Computed values

We ran r2SCAN on Ba4ZnCuO6 in C2/m and found that its volume is 17.4 Å³ per atom.
We ran PBEsol on β-SrCN2 (at a pressure of 6 GPa) and found that its volume is 15.6 Å³ per atom. As measured, SrCN2 (R-3m) at ambient pressure has a volume of 17.12 Å³/atom (293 K, diffraction).
When B3N2P in I-4m2 (at a pressure of 20 GPa) is calculated with r2SCAN, the volume is 7.2 Å³ per atom.
When Ti6O in P-31m is calculated with HSE06, the volume is 15.0 Å³ per atom. Experimentally, it has a volume of 15.43 Å³/atom (diffraction).
When K2NiF4-type Sr2VO4 ((001)-plane biaxial strain: +2%) is calculated with rMS-RPBEl, the volume is 13.8 Å³ per atom. Experiment gives unstrained Sr2VO4 (I4/mmm) a volume of 13.22 Å³/atom (diffraction).
When TiCr2 in Fd-3m ((001)-plane biaxial strain: +3%) is calculated with revTPSS, the volume is 13.3 Å³ per atom. In experiments on unstrained TiCr2 (P63/mmc), the volume is 14.05 Å³/atom (diffraction).
We ran PBEsol on Sc3Ru2Au in P4/mmm and found that its volume is 16.8 Å³ per atom.
When In4PTe3 in Pm-3m is calculated with PBEsol, the volume is 26.9 Å³ per atom.
When Sc2HfTe4 in Cmmm (+2% biaxial strain in the (001) plane) is calculated with HSE06, the volume is 28.5 Å³ per atom.
We ran SevenNet-0 (machine-learned potential) on CsTlGeCl5Br in Imm2 and found that its volume is 32.6 Å³ per atom.
We ran PBEsol on Ca2Ag2SeTeF2 in P4mm and found that its volume is 18.9 Å³ per atom.
When TiSi2C3 in P3m1 is calculated with MACE-MPA-0 (machine-learned potential), the volume is 11.4 Å³ per atom.
We ran PBEsol on YInSe2 in R3m and found that its volume is 27.3 Å³ per atom.
We ran r²SCAN+D3(BJ)-ATM on LaH2Br in R-3m (at a pressure of 6 GPa) and found that its volume is 16.5 Å³ per atom.
We ran PBEsol+U on Hf2Ti2O in P4/mmm and found that its volume is 16.2 Å³ per atom.
We ran PET-MAD-S 1.6 (machine-learned potential) on Cd2Pb2BiAs3 in C2 and found that its volume is 32.0 Å³ per atom.
When ScTaB4 in Immm is calculated with PBEsol, the volume is 9.2 Å³ per atom.
When Sr3CaCu2 in P4/mmm is calculated with SevenNet-0 (machine-learned potential), the volume is 33.3 Å³ per atom.
We ran r²SCAN+SOC on SrCuPtGa2 in I-4m2 and found that its volume is 19.5 Å³ per atom.
We ran r2SCAN on ZnSe (+0.75% [110] uniaxial strain) and found that its volume is 22.8 Å³ per atom. As measured, unstrained ZnSe (F-43m) has a volume of 22.55 Å³/atom (diffraction).
We ran N12 on Rh5Ge3 in Cmmm and found that its volume is 13.8 Å³ per atom.
We ran r²SCAN+rVV10 on Ag2ZnPbS4 in I-4 ((001)-plane biaxial strain: -1.5%) and found that its volume is 23.2 Å³ per atom.
When OsHBr6 in C2/m (at 2 GPa) is calculated with rVV10, the volume is 24.3 Å³ per atom.
When Ta4As3P5 in P1 is calculated with LDA, the volume is 16.1 Å³ per atom.
When SrPbSO6 in P312 is calculated with LDA, the volume is 12.9 Å³ per atom.
When Pd3Si2 in R-3m (-2.4% biaxial strain in the (0001) plane) is calculated with r2SCAN, the volume is 13.9 Å³ per atom.
When wurtzite CdS in P63mc is calculated with vdW-DF-cx, the volume is 25.2 Å³ per atom. When it is measured, the volume is 25.12 Å³/atom (diffraction).
When MgPtRhIn in F-43m is calculated with rSCAN, the volume is 16.1 Å³ per atom.
When CuNi2InSb in P3m1 is calculated with PBEsol, the volume is 15.6 Å³ per atom.
We ran PET-MAD-S 1.6 (machine-learned potential) on NaNCO in R3m (at 2.5 GPa) and found that its volume is 12.9 Å³ per atom. In the lab, NaNCO (R3m) at ambient pressure shows a volume of 13.93 Å³/atom (diffraction).
We ran PBEsol on GaZrCN in R3m and found that its volume is 12.1 Å³ per atom.
We ran PBEsol on Mn4Zn3GaGe4 in Amm2 and found that its volume is 14.2 Å³ per atom.